Calculated properties

When BiSe2 (space group P-1) is calculated with HSE06+D3(BJ), the theoretical minimum vertical band gap is 1.085 eV and the directional harmonic mean hole mass ⟨1/mh*⟩⁻¹ is 0.319 m_0.
We ran DFT (PBEsol) on triclinic NaSbV4O12 (space group P-1, triclinic) (biaxial ε∥ = +1%, (001) plane) and found that its theoretical minimum vertical band gap is 1.568 eV.
We ran M06-SX on β-tin selenide and found that its theoretical minimum vertical band gap is 0.924 eV. In experiments on SnSe (orthorhombic (GeS-type, Pnma)), the smallest direct gap is 1.07 eV (single crystal, 20 K, photoreflectance).
When trigonal HgCdBeSe3 (space group P3m1, trigonal) is calculated with M06-2X, the theoretical minimum vertical band gap is 3.735 eV.